compound	space group	theory	theoretical band gap [eV]	measured
orthorhombic SbNS2Cl6	Immm	HSE	2.59	-
tetragonal FeCa2O3Cl	P4/nmm	HSE	3.88	band gap = 2.19 eV (ellipsometry)
rhombohedral ThBaSb2	R-3m	r2SCAN+rVV10	0.26	-
orthorhombic Au2BaGeS4	C222_1	HSE	1.75	-
K2LaIO6	Fm-3m	r²SCAN	3.22	-
monoclinic SnFe2I8	C2/m	HSE	1.63	-
LuP3O9	Cc	HSE	7.64	-
orthorhombic Bi2ZnTiO6 (bismuth zinc titanate)	Amm2	HSE	3.89	-